{"formula": "Ni", "sg": "Fm-3m", "xc": "GGA-PBE", "elastic constant C12 [GPa]": 158.8, "elastic constant C44 [GPa]": 128.6, "largest spin moment on one atom [μB]": 0.627, "Poisson's ratio (Hill average)": 0.296, "longitudinal speed of sound in a polycrystal [km/s]": 5.989, "transverse speed of sound in a polycrystal [km/s]": 3.225, "lab value": "C12 = 147.3 GPa (single crystal, 293 K, adiabatic), C44 = 118 GPa (fcc, single crystal, 298 K), ordered moment = 0.62 μB (for Ni, neutron scattering), Poisson's ratio = 0.312 (polycrystal, 293 K, soft), longitudinal speed of sound = 5.63 km/s (from measured elastic properties), transverse speed of sound = 2.96 km/s (293 K, isotropic solid)"}
{"formula": "Ba2FeNbO6", "sg": "P4/mmm", "xc": "GGA-PBEsol", "elastic constant C12 [GPa]": 93.06, "elastic constant C13 [GPa]": 90.36, "elastic constant C33 [GPa]": 166.1, "elastic constant C44 [GPa]": 96.68, "Poisson's ratio (Hill average)": 0.238, "longitudinal speed of sound in a polycrystal [km/s]": 6.320}
{"formula": "bcc Fe", "sg": "Im-3m", "xc": "RPBE", "elastic constant C12 [GPa]": 131.7, "elastic constant C44 [GPa]": 84.06, "largest spin moment on one atom [μB]": 2.281, "lab value": "C12 = 141 GPa (α, bcc, single crystal, 298 K), C44 = 118 GPa (bcc, single crystal, 298 K), ordered moment = 2.2 μB (for Fe, by neutron scattering)"}
{"formula": "L12 TiCo3", "xc": "GGA-PBEsol", "elastic constant C12 [GPa]": 65.23, "elastic constant C44 [GPa]": 135.2, "largest spin moment on one atom [μB]": 0.927, "Poisson's ratio (Hill average)": 0.146, "longitudinal speed of sound in a polycrystal [km/s]": 5.297, "transverse speed of sound in a polycrystal [km/s]": 3.411}
{"formula": "MnZnTe2", "sg": "R-3m", "xc": "GGA-PBE", "elastic constant C12 [GPa]": 26.05, "elastic constant C13 [GPa]": 38.88, "elastic constant C33 [GPa]": 90.70, "elastic constant C44 [GPa]": 17.33, "largest spin moment on one atom [μB]": 4.619, "Poisson's ratio (Hill average)": 0.314}
{"formula": "fcc Co", "xc": "optB88-vdW", "elastic constant C12 [GPa]": 177.5, "elastic constant C44 [GPa]": 142.7, "largest spin moment on one atom [μB]": 1.637, "lab value": "C12 = 160 GPa (298 K), C44 = 92 GPa (298 K); Co (cubic close-packed (fcc), nanocrystalline, Fm-3m): ordered moment = 1.8 μB (film, 21.6 nm, for Co, 300 K, SQUID magnetometry)"}
{"formula": "CoAgAl2", "sg": "P4/mmm", "xc": "GGA-PBEsol", "elastic constant C12 [GPa]": 80.56, "elastic constant C13 [GPa]": 116.0, "elastic constant C33 [GPa]": 148.3, "elastic constant C44 [GPa]": 74.93, "largest spin moment on one atom [μB]": 0.534, "Poisson's ratio (Hill average)": 0.306}
{"formula": "WTaFe2", "sg": "Fm-3m", "xc": "r²SCAN", "elastic constant C12 [GPa]": 187.0, "elastic constant C44 [GPa]": 85.52, "largest spin moment on one atom [μB]": 1.903, "Poisson's ratio (Hill average)": 0.352, "longitudinal speed of sound in a polycrystal [km/s]": 4.820, "transverse speed of sound in a polycrystal [km/s]": 2.306}
{"formula": "FeCo", "sg": "Pm-3m", "case": "on the lattice of BeCo", "xc": "GGA-PBE", "elastic constant C12 [GPa]": 481.9, "elastic constant C44 [GPa]": 275.8, "largest spin moment on one atom [μB]": 2.334, "Drude plasma energy (mean over directions) [eV]": 7.434, "resistivity times mean free path, ρλ (mean over directions) [10⁻¹⁶ Ω m²]": 4.152, "Poisson's ratio (Hill average)": 0.365, "lab value": "unstrained FeCo (ordered CsCl type, Pm-3m): ordered moment = 3.05 μB (for Fe, approximate)"}
{"formula": "SnCoPF", "sg": "P4/mmm", "xc": "GGA-PBEsol", "elastic constant C12 [GPa]": 64.47, "elastic constant C13 [GPa]": 39.36, "elastic constant C33 [GPa]": 324.4, "elastic constant C44 [GPa]": 10.20, "largest spin moment on one atom [μB]": 1.955, "Poisson's ratio (Hill average)": 0.344}
{"formula": "B2 HfCo", "sg": "Pm-3m", "xc": "r²SCAN", "remark": "not the ground state", "elastic constant C12 [GPa]": 92.66, "elastic constant C44 [GPa]": 82.30, "Poisson's ratio (Hill average)": 0.265, "longitudinal speed of sound in a polycrystal [km/s]": 4.632, "transverse speed of sound in a polycrystal [km/s]": 2.621, "elastic Debye temperature [K]": 345.8}
{"formula": "Co3Fe", "sg": "Pm-3m", "xc": "GGA-PBE", "elastic constant C12 [GPa]": 172.1, "elastic constant C44 [GPa]": 131.2, "largest spin moment on one atom [μB]": 2.605, "Poisson's ratio (Hill average)": 0.313, "longitudinal speed of sound in a polycrystal [km/s]": 6.060, "transverse speed of sound in a polycrystal [km/s]": 3.162}
{"formula": "CrTaC2", "sg": "P4/mmm", "xc": "GGA-PBEsol", "elastic constant C12 [GPa]": 208.8, "elastic constant C13 [GPa]": 101.9, "elastic constant C33 [GPa]": 629.3, "elastic constant C44 [GPa]": 151.2, "largest spin moment on one atom [μB]": 2.009}
{"formula": "FePt2Li", "sg": "P4/mmm", "xc": "GGA-PBEsol", "remark": "not the ground state", "elastic constant C12 [GPa]": 139.4, "elastic constant C13 [GPa]": 157.2, "elastic constant C33 [GPa]": 185.1, "elastic constant C44 [GPa]": 77.79, "largest spin moment on one atom [μB]": 3.125, "Drude plasma energy (mean over directions) [eV]": 5.997}
{"formula": "L12 Pd3Fe", "xc": "GGA-PBE", "elastic constant C12 [GPa]": 141.0, "elastic constant C44 [GPa]": 91.38, "largest spin moment on one atom [μB]": 3.293, "Poisson's ratio (Hill average)": 0.326, "longitudinal speed of sound in a polycrystal [km/s]": 4.927, "transverse speed of sound in a polycrystal [km/s]": 2.505, "lab value": "C44 = 90 GPa (L12 ordered (Cu3Au type), 80 K), ordered moment = 3.1 μB (Cu3Au type, for Fe, atomically ordered, neutron diffraction)"}
{"formula": "ZnCo", "sg": "Pm-3m", "xc": "GGA-PBEsol", "elastic constant C12 [GPa]": 169.0, "elastic constant C44 [GPa]": 143.3, "largest spin moment on one atom [μB]": 0.653, "Poisson's ratio (Hill average)": 0.332}
{"formula": "B2 FeRh", "xc": "r²SCAN", "elastic constant C12 [GPa]": 175.7, "elastic constant C44 [GPa]": 107.4, "largest spin moment on one atom [μB]": 3.382, "Poisson's ratio (Hill average)": 0.324, "longitudinal speed of sound in a polycrystal [km/s]": 5.827, "transverse speed of sound in a polycrystal [km/s]": 2.973, "lab value": "ordered moment = 3.1 μB (ordered, for Fe, ferromagnetic phase, approximate)"}
{"formula": "CuAu-I-type PtMn", "xc": "GGA-PBEsol", "remark": "not the ground state", "elastic constant C12 [GPa]": 74.89, "elastic constant C13 [GPa]": 165.1, "elastic constant C33 [GPa]": 260.1, "elastic constant C44 [GPa]": 113.1, "largest spin moment on one atom [μB]": 3.725, "Poisson's ratio (Hill average)": 0.309, "lab value": "ordered moment = 4.3 μB (for Mn, neutron diffraction)"}
{"formula": "VNiP", "sg": "F-43m", "xc": "GGA-PBEsol", "elastic constant C12 [GPa]": 159.0, "elastic constant C44 [GPa]": 44.41, "largest spin moment on one atom [μB]": 1.462, "Poisson's ratio (Hill average)": 0.400, "longitudinal speed of sound in a polycrystal [km/s]": 6.210, "transverse speed of sound in a polycrystal [km/s]": 2.536}
{"formula": "TiNiAl2", "sg": "Fm-3m", "xc": "GGA-PBE", "elastic constant C12 [GPa]": 118.0, "elastic constant C44 [GPa]": 34.69, "largest spin moment on one atom [μB]": 0.651, "Poisson's ratio (Hill average)": 0.444}
{"formula": "rock-salt CrN", "xc": "GGA-PBEsol", "remark": "not the ground state", "elastic constant C12 [GPa]": 94.94, "elastic constant C44 [GPa]": 60.16, "largest spin moment on one atom [μB]": 1.965, "Poisson's ratio (Hill average)": 0.306, "longitudinal speed of sound in a polycrystal [km/s]": 7.156, "transverse speed of sound in a polycrystal [km/s]": 3.780, "lab value": "ordered moment = 2.4 μB (for Cr, in the orthorhombic phase below the Néel point, by neutron diffraction); CrN (Fm-3m): Poisson's ratio = 0.22 (film)"}
{"formula": "Heusler VMn2Al", "sg": "Fm-3m", "xc": "GGA-PBEsol", "remark": "doubtful", "elastic constant C12 [GPa]": 152.0, "elastic constant C44 [GPa]": 132.4, "largest spin moment on one atom [μB]": 1.288, "Poisson's ratio (Hill average)": 0.275, "longitudinal speed of sound in a polycrystal [km/s]": 7.331, "transverse speed of sound in a polycrystal [km/s]": 4.085, "lab value": "ordered moment = 1.5 μB (for Mn, give or take 0.3, by neutron diffraction)"}
{"formula": "Co2FeMg", "sg": "Fm-3m", "xc": "GGA-PBE", "elastic constant C12 [GPa]": 115.1, "elastic constant C44 [GPa]": 97.69, "largest spin moment on one atom [μB]": 2.620, "Poisson's ratio (Hill average)": 0.297, "longitudinal speed of sound in a polycrystal [km/s]": 5.798, "transverse speed of sound in a polycrystal [km/s]": 3.115}
{"formula": "L12 Ni3Fe", "sg": "Pm-3m", "xc": "GGA-PBEsol", "elastic constant C12 [GPa]": 177.8, "elastic constant C44 [GPa]": 145.8, "largest spin moment on one atom [μB]": 2.832, "Poisson's ratio (Hill average)": 0.292, "longitudinal speed of sound in a polycrystal [km/s]": 6.358, "transverse speed of sound in a polycrystal [km/s]": 3.445, "lab value": "C12 = 148 GPa (298 K), C44 = 124 GPa (298 K), ordered moment = 2.97 μB (for Fe, neutron diffraction)"}
{"formula": "L12 MnPt3", "sg": "Pm-3m", "xc": "r²SCAN+rVV10", "elastic constant C12 [GPa]": 190.5, "elastic constant C44 [GPa]": 126.9, "largest spin moment on one atom [μB]": 4.030, "Poisson's ratio (Hill average)": 0.314, "longitudinal speed of sound in a polycrystal [km/s]": 4.569, "transverse speed of sound in a polycrystal [km/s]": 2.378, "lab value": "ordered moment = 3.6 μB (for Mn, 77 K, neutron diffraction with magnetization)"}
{"formula": "Ti3Al", "sg": "Fm-3m", "xc": "DFT-LDA", "elastic constant C12 [GPa]": 122.0, "elastic constant C44 [GPa]": 52.23, "largest spin moment on one atom [μB]": 0.438, "Poisson's ratio (Hill average)": 0.424, "lab value": "Ti3Al (P63/mmc): Poisson's ratio = 0.31 (polycrystal, 298 K)"}
{"formula": "TiAg", "sg": "Pm-3m", "case": "on the lattice of LuAg", "xc": "WC", "elastic constant C12 [GPa]": 26.04, "elastic constant C44 [GPa]": 31.54, "largest spin moment on one atom [μB]": 1.204, "Poisson's ratio (Hill average)": 0.334}
{"formula": "InCo", "sg": "Pm-3m", "xc": "GGA-PBEsol", "elastic constant C12 [GPa]": 133.0, "elastic constant C44 [GPa]": 91.85, "largest spin moment on one atom [μB]": 0.385, "Poisson's ratio (Hill average)": 0.336, "longitudinal speed of sound in a polycrystal [km/s]": 4.747, "transverse speed of sound in a polycrystal [km/s]": 2.358}
{"formula": "MnNi2Ge", "sg": "Fm-3m", "case": "in the MnNi2Sb lattice", "xc": "GGA-PBEsol", "elastic constant C12 [GPa]": 91.51, "elastic constant C44 [GPa]": 25.79, "largest spin moment on one atom [μB]": 3.521, "Poisson's ratio (Hill average)": 0.445}
{"formula": "ZrCrN2", "sg": "P4/mmm", "xc": "GGA-PBEsol", "elastic constant C12 [GPa]": 168.5, "elastic constant C13 [GPa]": 93.48, "elastic constant C33 [GPa]": 557.2, "elastic constant C44 [GPa]": 115.6, "largest spin moment on one atom [μB]": 2.396, "Poisson's ratio (Hill average)": 0.239}
{"formula": "FeMo", "sg": "Pm-3m", "xc": "r²SCAN", "elastic constant C12 [GPa]": 169.9, "elastic constant C44 [GPa]": 100.8, "largest spin moment on one atom [μB]": 2.576, "Poisson's ratio (Hill average)": 0.337, "longitudinal speed of sound in a polycrystal [km/s]": 5.696, "transverse speed of sound in a polycrystal [km/s]": 2.823}
{"formula": "L12 Pt3Fe", "sg": "Pm-3m", "xc": "GGA-PBE", "remark": "not the ground state", "elastic constant C12 [GPa]": 186.6, "elastic constant C44 [GPa]": 99.47, "largest spin moment on one atom [μB]": 3.259, "lab value": "ordered moment = 3.3 μB (Cu3Au type, for Fe, 0 K, saturation moment)"}